Simulation summary

| Formula | Symmetry | Case | Functional | Remark | VBM depth below vacuum [eV] | experiment |
|---|---|---|---|---|---|---|
| BiSbSTe2 | R3m | free-standing 2D crystal, 3 monolayers | optB86b-vdW | doubtful | 4.23 | - |
| HgP4 | P21/c | (010) surface, 10.4 Å film | r2SCAN+rVV10 | - | 5.11 | - |
| Ga3AlIn2N6 (gallium aluminum indium nitride) | P31m | (10-10) surface, 4.9 Å thick layer | HSE06@PBE | - | 5.97 | - |
| InGaNSb (11-20) | R3m | 7.8 Å thick layer | PW91 | - | 4.40 | - |
| GaAl2P3 (gallium aluminum phosphide) | P3m1 | (11-20) surface, 5.8 Å thick layer | WC | - | 5.59 | - |
| GeCrTe3 | - | neutral tellurium on the chromium site in a sheet, 30 atoms/cell | HSE06 hybrid DFT | - | 4.27 | - |
| chalcopyrite CuAlS2 (110) | I-42d | 5.7 Å thick layer | DFT (PBE) | - | 5.70 | - |
| MgSnAs2 (magnesium tin arsenide) | R3m | (11-20) surface, 6.4 Å thick layer | revPBE | - | 4.86 | - |
| Te2GeO6 | P21/c | (010) surface, 10.3 Å film | HSE06@PBE | - | 7.85 | - |
| 3R-WS2 | - | free-standing 2D crystal, 3 monolayers | PBE0 | doubtful | 5.73 | WS2 (R3m): ionisation energy 5.74 eV (film, 1 layer) |
| HfZrO4 | P21 | (100) surface, 10.1 Å film | DFT (PBE) | - | 7.04 | - |
| HfSSe | P3m1 | free-standing 2D crystal, layer count 1 | PBE0@PBE | - | 6.55 | - |
| MgGeSi2O6 | R3 | free-standing 2D crystal, layer count 1 | DFT-LDA | doubtful | 4.76 | - |
| Hf2S2SeTe | Pm | free-standing 2D crystal, layer count 1 | rev-vdW-DF2 | doubtful | 5.22 | - |
| InSe (indium selenide) | - | free-standing 2D crystal | r2SCAN+D4 | - | 6.28 | - |
| Zn5SSe2Te2 (11-20) | R3m | 8.3 Å thick layer | DFT-LDA | - | 5.61 | - |
| ordered Zr0.5Ti0.5O2 (100) | P21 | 9.9 Å thick layer | HSE06 hybrid DFT | - | 8.25 | - |
| H4NBr | P-43m | (110) surface, 8.4 Å film | DFT (PBEsol) | - | 5.57 | - |
| pyrite-type OsS2 | Pa-3 | (001) surface, 11.2 Å film | r2SCAN meta-GGA | - | 5.07 | - |
| WSSe | R3m | free-standing 2D crystal, 2 monolayers | DFT-LDA | doubtful | 4.66 | - |
| Bi2O2Se (101) | I4/mmm | 7.5 Å thick layer | DFT (PBE) | - | 4.75 | Bi2O2Se (I4/mmm): ionisation energy 5.1 eV (n-type, valence band level) |
| CdS (cadmium sulfide) | - | film with its surfaces parallel to the (110) planes, approx. thickness 10 Å, O instead of the outermost S | DFT (PBEsol) | - | 5.44 | - |
| TiPBr | P3m1 | sheet, 2 layers | r2SCAN+D3(BJ) | doubtful | 5.15 | - |
| rutile-type SiO2 (110) | - | 11.8 Å thick layer | DFT (PBEsol) | - | 8.00 | SiO2 (amorphous): ionisation energy 9.4 eV |
| Al2TeSe | R3m | sheet, 1 layer | r2SCAN+D3(BJ) | doubtful | 5.59 | - |
| LaZnSbO | P4/nmm | (100) surface, 4.2 Å film | optB88-vdW | - | 3.56 | - |
| 2H β-GaSe | - | free-standing 2D crystal, 3 monolayers | r2SCAN meta-GGA | - | 5.58 | GaSe (P-6m2): ionisation energy 5.4 eV (ultraviolet photoemission in ultrahigh vacuum) |
| GeSn2N4 (010) | P21/m | 8.3 Å thick layer | r2SCAN+D3(BJ) | - | 5.89 | - |
| GaVC2 (gallium vanadium carbide) | R3m | (11-20) surface, 9.9 Å thick layer | DFT (PBEsol) | - | 4.52 | - |
| ordered Hf0.5Ti0.5O2 (100) | I-4m2 | 3.9 Å thick layer | DFT (PBEsol) | - | 7.23 | - |
| ordered InAs0.4Sb0.6 (11-20) | R3m | 4.5 Å thick layer | DFT (PBEsol) | - | 4.92 | - |
| Rb2NaCoF6 (rubidium sodium cobalt fluoride) | Fm-3m | (110) surface, 6.1 Å thick layer | DFT (PBE) | - | 5.60 | - |